{"compound": "Ca2CdSb2", "space_group": "Pnma", "method": "HSE06", "calculated E_g (direct) [eV]": 0.692}
{"compound": "(010)-oriented monoclinic ordered MgGe₀.₅Si₀.₅O₃ surface", "space_group": "P2₁/c, no. 14", "system": "slab thickness = 5.0 Å", "method": "MS0", "calculated E_g (direct) [eV]": 3.374}
{"compound": "(110)-oriented orthorhombic Al2 Se3 surface", "space_group": "Imm2, no. 44", "system": "slab thickness = 7.3 Å", "method": "PBEsol", "calculated E_g (direct) [eV]": 2.233, "expt.": "bulk Al2 Se3 (wurtzite, P63mc): band gap = 3.1 eV (298 K)"}
{"compound": "(112̄0)-oriented trigonal Al2 As2 B1 P1 surface", "space_group": "P3m1, no. 156", "system": "slab thickness = 5.6 Å", "method": "HSE06", "calculated E_g (direct) [eV]": 0.840}
{"compound": "Al1 Ba1 Ga1 Te4", "system": "slab model of the (100) surface, roughly 8 angstroms thick, using the ordered phase's crystallographic axes", "method": "HSE06", "calculated E_g (direct) [eV]": 2.351}
{"compound": "(101̄0)-oriented trigonal Ca1 O3 Sr2 surface", "space_group": "P3̄m1, no. 164", "system": "slab thickness = 9.2 Å", "method": "HLE16", "calculated E_g (direct) [eV]": 1.997}
{"compound": "Ac1 Na1 Te2", "system": "slab model of the (112̄0) surface, ~9 Å slab cut parallel to {110} of the cubic parent structure, with Sb occupying the outermost Ac sites", "method": "HSE06", "calculated E_g (direct) [eV]": 1.786}
{"compound": "NbCoGe", "space_group": "F-43m", "system": "(110) surface, 10.0 Å film", "method": "HSE06", "calculated E_g (direct) [eV]": 0.307}
{"compound": "(001)-oriented tetragonal H4 N2 Sr1 surface", "space_group": "I4₁/amd, no. 141", "system": "slab thickness = 10.9 Å", "method": "HSE06", "calculated E_g (direct) [eV]": 3.397}
{"compound": "RbSnCl3", "space_group": "P21/m", "method": "HSEsol", "calculated E_g (direct) [eV]": 3.835}
{"compound": "monoclinic S1 Sb2 Te2", "space_group": "Pm, no. 6", "system": "freestanding sheet, 2 layers thick", "method": "MS-B86bl", "calculated E_g (direct) [eV]": 0.510}
{"compound": "(112̄0)-oriented trigonal K1 Li2 Lu1 Sb2 surface", "space_group": "P3̄m1, no. 164", "system": "slab thickness = 4.6 Å", "method": "PBEsol", "calculated E_g (direct) [eV]": 0.817}
{"compound": "(110)-oriented orthorhombic Ca1 Se4 Y2 surface", "space_group": "Imma, no. 74", "system": "slab thickness = 5.8 Å", "method": "HSE06", "calculated E_g (direct) [eV]": 3.042}
{"compound": "(001)-oriented alpha-cristobalite BeF₂ surface", "system": "slab thickness = 5.0 Å", "method": "v2-sregTM", "calculated E_g (direct) [eV]": 7.213}
{"compound": "trigonal Br2 Sr2 Te1", "space_group": "P3̄m1, no. 164", "method": "TASK", "calculated E_g (direct) [eV]": 4.905}
{"compound": "(112̄0)-oriented trigonal Bi1 H1 Sr1 Zn1 surface", "space_group": "P3m1, no. 156", "system": "slab thickness = 9.0 Å", "method": "HSE12", "calculated E_g (direct) [eV]": 2.195}
{"compound": "layered perovskite K₂ZnF₄", "method": "HSE06", "calculated E_g (direct) [eV]": 7.970}
{"compound": "(010)-oriented orthorhombic Hf1 O2 surface", "space_group": "Pbcn, no. 60", "system": "slab thickness = 11.4 Å", "method": "r2SCAN", "calculated E_g (direct) [eV]": 4.685, "expt.": "bulk Hf1 O2 (phase not stated): smallest direct gap = 5.9 eV"}
{"compound": "Ag2 Cl3 Rb1", "system": "slab model of the (010) surface, slab thickness of about 8 Å, indexed in the ordered cell, Ag atoms nearest the surface replaced with Cu", "method": "HSE06", "calculated E_g (direct) [eV]": 2.354}
{"compound": "(010)-oriented orthorhombic Cd2 Se3 Zn1 surface", "space_group": "Imm2, no. 44", "system": "slab thickness = 18.9 Å", "method": "HSE12", "calculated E_g (direct) [eV]": 2.247, "expt.": "bulk Cd2 Se3 Zn1 (alloy, P63mc): band gap = 1.99 eV (295 K, photoluminescence)"}
{"compound": "monoclinic In2 Se3 Zr1", "space_group": "P2₁/m, no. 11", "system": "freestanding sheet, thickness 1 layer", "method": "LDA", "calculated E_g (direct) [eV]": 0.493}
{"compound": "(110)-oriented orthorhombic ordered Cd₀.₅Hg₀.₅Se₀.₅Te₀.₅ surface", "space_group": "Pmc2₁, no. 26", "system": "slab thickness = 7.7 Å", "method": "HSE06", "calculated E_g (direct) [eV]": 1.720}
{"compound": "(010)-oriented monoclinic Cu2 In2 Mg1 S5 surface", "space_group": "Cm, no. 8", "system": "slab thickness = 3.9 Å", "method": "HSE06", "calculated E_g (direct) [eV]": 2.178}
{"compound": "(001)-oriented tetragonal Na4 Se4 Sn1 surface", "space_group": "P4̄2₁c, no. 114", "system": "slab thickness = 3.6 Å", "method": "r2SCAN", "calculated E_g (direct) [eV]": 2.299}
{"compound": "(100)-oriented monoclinic Br4 K2 Sn1 surface", "space_group": "C2/m, no. 12", "system": "slab thickness = 18.6 Å", "method": "GW (G0W0 from r²SCAN)", "calculated E_g (direct) [eV]": 4.465}
{"compound": "orthorhombic TlO₄Cl", "space_group": "Pnma, no. 62", "method": "HISS", "calculated E_g (direct) [eV]": 7.098}
{"compound": "BiSb2GaTe6", "space_group": "Cm", "system": "sheet, 2 layers", "method": "HSE06+D3", "calculated E_g (direct) [eV]": 0.816}
{"compound": "(112̄0)-oriented hexagonal Cu1 Mg1 P1 surface", "space_group": "P6₃mc, no. 186", "system": "slab thickness = 9.9 Å", "method": "HSE12s", "remark": "doubtful: the cells may differ in a second way, such as a distortion that only some of them made, so their differences needn't come from the stated change", "calculated E_g (direct) [eV]": 1.292}
{"compound": "rhombohedral La1 Rb1 Se2", "space_group": "R3̄m, no. 166", "method": "GW (G0W0 from r²SCAN)", "calculated E_g (direct) [eV]": 3.743}
{"compound": "(100)-oriented distorted perovskite SrHfS₃ surface", "system": "slab thickness = 10.6 Å", "method": "HISS+SOC", "calculated E_g (direct) [eV]": 2.932}
{"compound": "WTiO4", "space_group": "Pmc21", "system": "(110) surface, 3.6 Å film", "method": "LDA", "calculated E_g (direct) [eV]": 0.336}
{"compound": "(110)-oriented orthorhombic Al4 C1 O4 surface", "space_group": "Cmc2₁, no. 36", "system": "slab thickness = 9.6 Å", "method": "PBEsol", "remark": "doubtful: the gap is so narrow that the bands may be crossed or inverted", "calculated E_g (direct) [eV]": 0.163}